Computed values

Compound & Space group & Case & Theory & Remark & Result & experiment \\
\hline
columbite TiO$_{2}$ & - & -1.5% uniaxial strain along [001] & DFT-r2SCAN & - & V/N 10 Å³/atom & unstrained TiO2 (P42/mnm): volume 10.41 Å³/atom (diffraction) \\
ordered InSe$_{0.5}$S$_{0.5}$ & - & isolated sheet, +2% biaxial strain in its plane & DFT (LDA) & - & strain energy 6.318 meV atom⁻¹; average in-plane stress σ$_{2D}$ (+ tensile, − compressive) 1.479 N/m & - \\
trigonal BaSi2 & P-3m1 & - & DFT-PBEsol & - & electronic density of states near the Fermi level (within about 0.2 eV) 0.378 states/eV per atom; Fermi velocity averaged over the Fermi surface 5.831 10⁵ m/s & - \\
ordered WS$_{1.5}$Se$_{0.5}$ & - & isolated sheet, +2% biaxial strain in its plane & DFT-PBE & doubtful & electron affinity 4.3 eV & - \\